| crystal | space group | measured | method | remark | computed band-gap energy [eV] |
|---|---|---|---|---|---|
| β-HgS | - | HgS (F-43m): optical gap = 0.54 eV (film, absorption edge from transmission and reflection) | DFT-HSE06 | - | 0.36 |
| Hf7Ba2O16 | R-3, rhombohedral | - | PBE0 | - | 6.48 |
| GeSi3O8 | Immm | - | DFT-r2SCAN | - | 4.78 |
| Rb2Se2O5 | P1, triclinic | - | HSE06+D3 | - | 4.99 |
| Al2SiO5 | I41/amd, tetragonal | Al2SiO5 (Pnma): band gap = 9.1 eV (single crystal, XPS valence edge plus core-level electron energy loss onset) | DFT-HSE06 | - | 7.51 |
| ZnCdSe2 | P-4m2, tetragonal | ZnCdSe2 (alloy, F-43m): band gap = 2.1 eV (experimental value quoted from Adachi's 2009 compilation) | DFT-HSE06 | - | 1.77 |
| La6MoO12 | R-3 | - | DFT-HSE06 | - | 3.69 |
| Hg2Mg2TeSe3 | C2, monoclinic | - | DD-r2SCANH with spin-orbit coupling | - | 1.80 |
| In3AsS3 | R3m, rhombohedral | - | DFT-HSE06 | - | 1.69 |
| AgHg2InTe4 | I-42m | - | DFT-HSE06 | - | 0.48 |
| Sn6Mn6Tm | P6/mmm, hexagonal | - | DFT-r2SCAN | 4f levels left out | 0.00 |
| Sn2Te3 | R-3m | - | HSE06+D3 | - | 0.00 |
| HfBa4O6 | R-3c, rhombohedral | - | DFT-r2SCAN | - | 3.51 |
| Al2CaO4 | P21/m, monoclinic | - | DD-r2SCANH | - | 8.74 |
| rock-salt LaSe | - | band gap = 0 eV (NaCl type, a metal, no gap) | DFT-r2SCAN | - | 0.00 |
| Bi6WO12 | R-3 | - | DFT-HSE06 | - | 3.57 |
| Cu2CdSiTeSe3 | Cm | - | DFT-HSE06 | - | 1.38 |
| Zn2AgF5 | Cmcm, orthorhombic | - | DFT-HSE06 | - | 3.42 |
| stannite SnBeCu2S4 | - | - | an optimally tuned hybrid with spin-orbit coupling | - | 1.28 |
| BaAg2SiTe4 | I222 | - | DFT-HSE06 | - | 0.18 |
| In4Sb3P | I-42m, tetragonal | - | DFT-HSE06 | - | 0.45 |
| BeCd3Te4 | P-43m, cubic | - | DD-r2SCANH with spin-orbit coupling | - | 2.14 |
| Rb2NiF6 | Fm-3m | - | DFT-HSE06 | - | 4.68 |
| GaNaP | P-3m1, trigonal | - | DFT-r2SCAN | - | 0.00 |
| MnCd2S3 | Cm, monoclinic | - | DFT-r2SCAN | - | 1.86 |
| Ag2SiTe2Se | Cmc21, orthorhombic | - | HSE06+D3 | - | 1.27 |
| Ag2CdGeTe3S | Cm | - | DFT-HSE06 | - | 0.68 |
| UAlGe2 | P4/mmm | - | DFT-r2SCAN | - | 0.00 |
| Cu2Al2TeSe3 | C2 | - | r2SCANh | - | 2.07 |
| Ca2Si5N8 | Cc, monoclinic | optical gap = 4.44 eV (monoclinic) | DD-r2SCANH | - | 5.59 |
| CaCo2O4 | Pnma | - | DD-r2SCANH | - | 3.26 |
| CoCaSrN2 | C2/m, monoclinic | - | DFT-HSE06 | - | 1.85 |